Within rev-vdW-DF2, a free-standing 2D crystal of α-germanium selenide (1 layer thick) is found to have a conduction band minimum below the vacuum level of 3.5 eV. Experiment gives GeSe (Pnma) an electron affinity of 4.27 eV (ionisation energy less the band gap). Within PBE, the (100) face of LiCsTeO4 (space group I-4) (film thickness 15.1 Å) is found to have a conduction band minimum below the vacuum level of 4.2 eV. A free-standing 2D crystal of Zn2PBr (space group R3m) (1 layer thick) was studied in HSE06 (remark: doubtful), where its conduction band minimum below the vacuum level equals 3.3 eV. Within PBE, the (11-20) face of α-bismuth (film thickness 6.9 Å) is found to have a conduction band minimum below the vacuum level of 4.3 eV. Within WC, the (001) face of B1 zinc oxide (film thickness 8.5 Å) is found to have a conduction band minimum below the vacuum level of 4.4 eV. In the lab, ZnO (P63mc) shows an electron affinity of 4.2 eV (approximate). A sheet of Mo2Se3Te (space group Pmc21) (1 layer) was studied in HSE06@PBE (remark: doubtful), where its conduction band minimum below the vacuum level equals 3.2 eV. The (100) face of Cd2MgS3 (space group Pmn2_1) (film thickness 8.2 Å) was studied in HSE06@PBE, where its conduction band minimum below the vacuum level equals 3.8 eV. Within LDA, a free-standing 2D crystal of SnSe2 (tin diselenide) is found to have a conduction band minimum below the vacuum level of 5.4 eV. Within r2SCAN, the (010) face of SnGeN2 (space group Ima2) (film thickness 11.5 Å) is found to have a conduction band minimum below the vacuum level of 3.7 eV. A free-standing 2D crystal of Mo4SSe7 (space group Cm) (2L) was studied in r2SCAN+rVV10 (remark: doubtful), where its conduction band minimum below the vacuum level equals 4.0 eV. Within PBEsol, a (100)-cut slab of RbC2N3 (thickness ≈ 9 Å, P substituted for the outermost N) is found to have a conduction band minimum below the vacuum level of 2.4 eV. Within r2SCAN+D3(BJ)-ATM, the (001) face of LiNbO3 (lithium niobate) (space group C2/c) (film thickness 19.6 Å) is found to have a conduction band minimum below the vacuum level of 3.3 eV. In experiments on LiNbO3 (R3c), the electron affinity is 1.5 eV.